compound & space group & system & theory & remark & result & expt. \\
\hline
BaAgGa$_{6}$ & P4/mmm & - & PET-OMat-S (machine-learned potential) & without LO-TO splitting & highest optical phonon frequency at Γ 190 1/cm & - \\
CsCl-type strontium monotelluride & - & - & DFT (LDA) & doubtful: it includes the strain energy of another functional's geometry & ΔE relative to the B1 phase 213.9 meV/atom & - \\
IrCu$_{2}$Al & F$\bar{4}$3m & - & RPA@r2SCAN & - & formation energy per atom -0.31 eV per atom & - \\
LaPt$_{2}$Al$_{2}$ & P4/mmm & - & DFT (r2SCAN) & - & ρλ along the c-axis 23.11 10⁻¹⁶ Ω m² & - \\
rock-salt GaTe & Fm-3m & - & HISS & - & average volume per atom 24.9 Å³/atom & GaTe (C2/m): volume = 29.94 Å³/atom (diffraction) \\
YNi$_{3}$Al$_{2}$ & Cmmm & - & DFT (PBEsol) & - & average volume per atom 14.5 Å³/atom & - \\
CsPbO$_{6}$I & P312 & at a pressure of 10 GPa & revPBE0 & - & calculated lowest direct bandgap 4.215 eV & - \\
MgIn$_{2}$Se$_{3}$S & P1 & - & r2SCAN+D3(BJ) & - & electron effective mass m* 0.21 m_e & - \\
Ac$_{4}$N$_{2}$O$_{3}$ & C2/m & - & DFT (r2SCAN) & - & average electronic part of the relative permittivity 5.115; orientationally averaged refractive index in the long-wavelength limit 2.262 & - \\
B$_{4}$P$_{3}$N & Imm2 & +3% biaxial strain parallel to (010), zero out-of-plane strain & rVV10 & - & strain energy E$_{s}$ 43.49 meV/atom; avg. in-plane stress (+ = tension) 14.48 GPa & - \\
solid hydrogen peroxide (HO) & - & at a pressure of 8 GPa & HSE06+D3 & - & cell length a 3.729 Å; c 7.233 Å; density 2.246 g cm⁻³; nearest-neighbor distance averaged over all atoms 0.999 Å; shortest H–neighbor distance in the first coordination shell 0.999 Å; longest H bond length in the first coordination shell 0.999 Å & HO (P41212) at ambient pressure: a = 4.016, c = 7.855 Å (single crystal, 110 K, X-ray diffraction); HO (solid, P41212) at ambient pressure: density = 1.6434 g/cm³ (268.7 K) \\
niobium(II) oxide (NbO) & Pm$\bar{3}$m & - & MS2 & - & density of states within about 0.2 eV of the Fermi energy 0.355 states/eV per atom & - \\